{"compound": "Ni2GeSi", "space_group": "Pmn21", "system": "+2% biaxial strain in the (001) plane, other dimensions held", "method": "PBEsol", "average nearest-neighbor distance ⟨dNN⟩ [Å]": 2.318, "minimum distance from Ge to its nearest neighbors [Å]": 2.362, "longest Ge–X distance (X = first-shell neighbor) [Å]": 2.814}
{"compound": "ordered In0.5Ga0.5P0.5Sb0.5", "space_group": "Pmm2, No. 25", "system": "(001) biaxial strain, ε = -0.8%", "method": "PET-OMAD-S+D3(BJ) (machine-learned potential)", "atomic volume [Å3/atom]": 25.7}
{"compound": "rhombohedral KAsF6", "space_group": "R-3, No. 148", "method": "mBJ", "calculated smallest valence-to-conduction band gap at the same k-point [eV]": 7.929}
{"compound": "KScNb2O6", "space_group": "P4/mmm, No. 123", "system": "at 10 gigapascals", "method": "PBE", "volume change [%]": -4.889}
{"compound": "Ba2SbI", "space_group": "P4/mmm, No. 123", "system": "+2.4% equibiaxial strain in (001), other strain components zero", "method": "r2SCAN", "remark": "doubtful", "near-Fermi-level density of states (DOS, window half-width ≈ 0.2 eV) [states/eV per atom]": 0.078}
{"compound": "ordered LiCl0.5Br0.5", "space_group": "P3m1, No. 156", "system": "(0001) biaxial strain, ε = -1%", "method": "PBEsol", "softest optical mode frequency at q = 0 (negative if unstable) [1/cm]": 54.79, "mean electronic dielectric constant ε∞": 2.712}
{"compound": "ordered Zn0.5Cd0.5B2H8", "space_group": "Cmm2, No. 35", "method": "PBEsol", "theoretical density [g/cm3]": 2.127, "average nearest-neighbor distance ⟨dNN⟩ [Å]": 1.295, "lattice parameter along the a axis [Å]": 8.098, "lattice constant b [Å]": 8.119, "unit-cell parameter c [Å]": 5.633, "average distance from the Zn site to its 12 nearest neighbors [Å]": 2.176}
{"compound": "InP", "method": "revPBE", "me* [m_0]": 0.04, "expt.": "electron mass 0.08 m_e (cubic)"}
{"compound": "PdO2", "space_group": "Fm-3m, No. 225", "method": "PBEsol", "E_form [eV/atom]": -0.20}
{"compound": "Cu2BrI", "space_group": "P3m1", "system": "on the lattice of Cu2ClI", "method": "HSE03", "calculated smallest valence-to-conduction band gap at the same k-point [eV]": 2.025}
{"compound": "TaSnSe4", "space_group": "P-3m1, No. 164", "system": "(0001) biaxial strain, ε = -3%", "method": "PBEsol", "near-Fermi-level density of states (DOS, window half-width ≈ 0.2 eV) [states/eV per atom]": 0.304}
{"compound": "VReSe2S2", "system": "sheet, -1% uniaxial strain in its plane, at right angles to a shortest lattice vector", "method": "PBE", "lattice parameter along the a axis [Å]": 3.207, "lattice constant b [Å]": 5.494, "average nearest-neighbor distance ⟨dNN⟩ [Å]": 2.393, "vertical height h between the lowest and highest atoms [Å]": 3.384, "minimum distance from S to its nearest neighbors [Å]": 2.332, "longest S–X distance (X = first-shell neighbor) [Å]": 2.381}
{"compound": "YPtSn2", "space_group": "P4/mmm", "method": "PBE", "remark": "without LO-TO splitting", "highest optical phonon frequency at Γ [1/cm]": 198}
{"compound": "ordered Ga0.5Al0.5As", "space_group": "C222, No. 21", "method": "PBE", "calculated bandgap energy [eV]": 0.94}
{"compound": "HfTaNbN3", "space_group": "Imm2, No. 44", "system": "at 4 gigapascals", "method": "optB88-vdW", "near-Fermi-level density of states (DOS, window half-width ≈ 0.2 eV) [states/eV per atom]": 0.330}
{"compound": "Hf5Zr2C7", "space_group": "C2/m, No. 12", "system": "(100) biaxial strain, ε = -3%", "method": "MS2", "calculated bandgap energy [eV]": 0.00}
{"compound": "chalcopyrite CdGeP2", "space_group": "I-42d", "method": "PBEsol", "calculated smallest valence-to-conduction band gap at the same k-point [eV]": 0.826, "expt.": "band gap 1.8 eV"}
{"compound": "YbPd2Pb2", "space_group": "I4/mmm, No. 139", "system": "at 1.5 gigapascals", "method": "r2SCAN", "atomic volume [Å3/atom]": 24.3}
{"compound": "GaAlO3", "space_group": "R3c, No. 161", "method": "HSE06@PBE", "calculated bandgap energy [eV]": 5.31, "expt.": "GaAlO3 (alloy, R-3c): band gap 6.45 eV (film, XPS energy-loss onset)"}
{"compound": "RbFeZr2O6", "space_group": "Amm2, No. 38", "method": "PBE", "remark": "not the ground state", "net magnetization [μ_B/atom]": 0.50}
{"compound": "Al3P2As", "space_group": "P3m1, No. 156", "method": "GW (G0W0 from PBE)", "calculated smallest valence-to-conduction band gap at the same k-point [eV]": 3.023}
{"compound": "ReSSe", "system": "2D slab", "method": "MS2", "near-Fermi-level density of states (DOS, window half-width ≈ 0.2 eV) [states/eV per atom]": 0.619}
{"compound": "A-type Y2O3", "method": "PET-OMat-S+D3(BJ) (machine-learned potential)", "GH [GPa]": 47.40, "Hill-averaged Young's modulus [GPa]": 128.3, "elastic modulus C11 [GPa]": 252.8, "elastic modulus C12 [GPa]": 144.7, "elastic modulus C13 [GPa]": 100.7, "elastic modulus C33 [GPa]": 166.6, "expt.": "Y2O3 (Ia-3): shear modulus 67 GPa; Y2O3 (cubic, Ia-3): Young's modulus 179 GPa (ceramic)"}
{"compound": "Co", "space_group": "Fm-3m, No. 225", "system": "ferromagnetic", "method": "PBEsol", "atomic volume [Å3/atom]": 10.4, "expt.": "Co (Fm-3m): volume 11.17 Å³/atom (diffraction)"}